Simulation summary

Task: estimate the r2SCAN result for I (space group I4/mmm).
Answer: DOS within ~0.2 eV of EF 0.479 states/eV per atom and mean magnitude of the group velocity on the Fermi surface 12.86 10⁵ m/s

Task: estimate the rVV10 result for C6H8O4 (space group P1, No. 1) (external pressure of 4 GPa) (remark: doubtful).
Answer: direction-averaged hole mass mh (harmonic mean) 4.157 m₀

Q: What does PET-OMat-S (machine-learned potential) give for HfTe (space group P63/mmc, No. 194)?
A: The E_form is -0.56 eV atom⁻¹.

Q: What does HSE06 give for ScPtAgAl (space group F-43m, No. 216)?
A: The DOS within ~0.2 eV of EF is 0.379 states/eV per atom, the mean magnitude of the group velocity on the Fermi surface is 7.100 10⁵ m/s, the polycrystalline shear modulus in the Voigt-Reuss-Hill approximation is 30.86 GPa, the Young's modulus (Voigt–Reuss–Hill average) is 85.98 GPa, the elastic stiffness constant C11 is 164.1 GPa and the elastic stiffness constant C12 is 118.8 GPa.

Q: What does PBEsol give for TaCrPt6 (space group P-6m2, No. 187)?
A: The spin polarization near the Fermi level is 49.55 %, the polycrystalline shear modulus in the Voigt-Reuss-Hill approximation is 96.61 GPa, the Young's modulus (Voigt–Reuss–Hill average) is 259.4 GPa, the elastic stiffness constant C11 is 428.8 GPa, the elastic stiffness constant C12 is 196.7 GPa and the elastic stiffness constant C13 is 198.0 GPa.

Task: estimate the HSE06 result for AgGaTe2 (space group R3m).
Answer: computed energy gap 0.00 eV
Experimentally, AgGaTe2 (I-42d) has a band gap of 1.32 eV.

Task: estimate the r2SCAN-L result for BaIrF6 (space group R-3m, No. 166) (under uniaxial strain of +3% in the [11-20] direction).
Answer: net magnetic moment μ 0.12 Bohr magnetons per atom

Q: What does HSE12 give for Hf4Zr2FeAs2 (space group Amm2, No. 38) (under uniaxial strain of -3% in the [010] direction)?
A: The average volume per atom is 18.6 Å^3/atom.

Task: estimate the PBEsol result for Ga3AlN4 (space group P3m1, No. 156) (under uniaxial strain of -1.6% in the [0001] direction).
Answer: average volume per atom 11.0 Å^3/atom

Task: estimate the PBEsol result for CrSn2O6 (space group P42/mnm, No. 136) (under uniaxial strain of -2.4% in the [110] direction).
Answer: average volume per atom 11.1 Å^3/atom

Q: What does MACE-MPA-0 (machine-learned potential) give for CaFeRhP2 (space group I-4m2)?
A: The polycrystalline shear modulus in the Voigt-Reuss-Hill approximation is 56.76 GPa, the Young's modulus (Voigt–Reuss–Hill average) is 134.5 GPa, the elastic stiffness constant C11 is 210.1 GPa, the elastic stiffness constant C12 is 49.89 GPa, the elastic stiffness constant C13 is 38.53 GPa and the elastic stiffness constant C33 is 66.51 GPa.

Task: estimate the evGW0@PBEsol result for Au4AlGa3O8 (space group P1).
Answer: computed energy gap 1.13 eV

Q: What does HSE06 give for SrBi2TiO6 (space group R3, No. 146)?
A: The unit-cell edge length a is 5.892 angstrom, the c-axis lattice parameter is 15.00 angstrom, the density ρ is 7.176 g/cc, the mean NN distance is 2.091 angstrom, the minimum first-shell distance around Bi is 2.173 angstrom and the largest Bi–ligand distance in the first coordination shell is 2.379 angstrom.

Task: estimate the r2SCAN result for Ca3HfZrO7 (space group I4mm, No. 107).
Answer: conduction-band effective mass 0.56 m₀

Task: estimate the r2SCAN+D3(BJ) result for AuI (space group Cmcm, No. 63).
Answer: B0 14 GPa
As measured, AuI (P42/ncm) has a bulk modulus of 18.1 GPa (295 K, synchrotron powder XRD in a diamond-anvil cell to 3.3 GPa).

Task: estimate the SevenNet-l3i5+D3(BJ) (machine-learned potential) result for CS14 (space group R-3m, No. 166).
Answer: average volume per atom 24.3 Å^3/atom
In experiments on it, the volume is 25.30 Å³/atom (diffraction).